First-principles data

SrMgTi2O6 (Fm-3m)
functional: RPBE
V/N: 12 A^3/atom

ordered Cd0.625Hg0.375Te (Cm)
functional: DFT-PBE
V/N: 36 A^3/atom

trigonal Te (P3121)
functional: DFT (LDA)
V/N: 32 A^3/atom
measured: volume 34.00 Å³/atom (diffraction)

TaVO5 (I4mm)
functional: MACE-MPA-0 (machine-learned potential)
V/N: 18 A^3/atom
measured: TaVO5 (Pnma): volume 16.19 Å³/atom (diffraction)

Zr2Ga (I4/mcm)
functional: MACE-MPA-0 (machine-learned potential)
V/N: 20 A^3/atom
measured: volume 20.39 Å³/atom (diffraction)

HfTa2ZrSi4 (Pmm2), -2% biaxial strain in the (001) plane
functional: DFT-PBE
V/N: 17 A^3/atom

bcc ruthenium metal
functional: DFT-PBEsol
V/N: 14 A^3/atom
measured: Ru (P63/mmc): volume 13.57 Å³/atom (diffraction)

LiAg2Al2 (P4/nmm)
functional: SevenNet-l3i5 (machine-learned potential)
V/N: 19 A^3/atom

ordered Hf0.5Ti0.5Ge (Amm2)
functional: rev-vdW-DF2
V/N: 18 A^3/atom

chromium metal (Cr) (I-43m)
functional: DFT (LDA)
V/N: 11 A^3/atom
measured: Cr (Im-3m): volume 11.99 Å³/atom (diffraction)

Ag2Ni3P (R-3m)
functional: PET-OMat-S (machine-learned potential)
V/N: 13 A^3/atom

CoIrAl2 (Fm-3m)
functional: DFT-PBE
V/N: 13 A^3/atom

CHf2O6 (C222)
functional: MACE-MPA-0 (machine-learned potential)
V/N: 18 A^3/atom

SnSi3Ge4 (Amm2), at 1 GPa
functional: PET-MAD-S 1.6 (machine-learned potential)
V/N: 23 A^3/atom

Ti3VO8 (Cm)
functional: DFT-r2SCAN
V/N: 12 A^3/atom

copper(I) oxide (Cu2O) (Pn-3m)
functional: MACE-MPA-0 (machine-learned potential)
V/N: 13 A^3/atom
measured: volume 12.97 Å³/atom (diffraction)

InAl2P3 (Cmc21), under biaxial strain of -2.25% in the (001) plane
functional: DFT-PBE
V/N: 22 A^3/atom

Al7As4Sb3 (R3m), under biaxial strain of -1.5% in the (0001) plane
functional: DFT-PBE
V/N: 26 A^3/atom

PtNiSi2 (Pmn21), -3% uniaxial strain along [010]
functional: CHGNet 0.3.0 (machine-learned potential)
V/N: 14 A^3/atom

Ti3BC2 (I4/mmm), at 16 GPa
functional: DFT-PBE
V/N: 10 A^3/atom

SnSi4Ge5 (I-4m2), -0.5% uniaxial strain along [110]
functional: DFT (LDA)
V/N: 22 A^3/atom

Zr4CdAlC2 (P-6m2), under biaxial strain of -0.75% in the (0001) plane
functional: DFT-PBE
V/N: 18 A^3/atom

Mn2ZnCoGe2 (P-6m2)
functional: DFT-PBEsol
V/N: 13 A^3/atom

Nb4VC2N3 (P-6m2), uniaxial strain ε = -2.25% along [11-20]
functional: DFT-PBEsol
V/N: 10 A^3/atom